Li2MgTl (Fm-3m): theory against experiment

Volume
- expt.: 19.68 Å³/atom (diffraction)
- calculated, SCAN: 17.96 Å³/atom
- calculated, DFT (r2SCAN): 18.84 Å³/atom
- calculated, PET-OMat-S (machine-learned potential): 19.19 Å³/atom
- calculated, r²SCAN+rVV10: 18.57 Å³/atom
- calculated, rev-vdW-DF2: 19.15 Å³/atom
- calculated, PET-OMAD-S (machine-learned potential): 18.55 Å³/atom
- calculated, DFT-LDA: 17.65 Å³/atom
- calculated, PET-MAD-S 1.6 (machine-learned potential): 18.74 Å³/atom
- calculated, DFT (PBE): 19.38 Å³/atom
- calculated, DFT (PBEsol): 18.47 Å³/atom

Lattice constant a
- expt.: 6.796 Å (diffraction)
- expt.: 6.803 Å (diffraction)
- calculated, DFT (PBEsol): 6.668 Å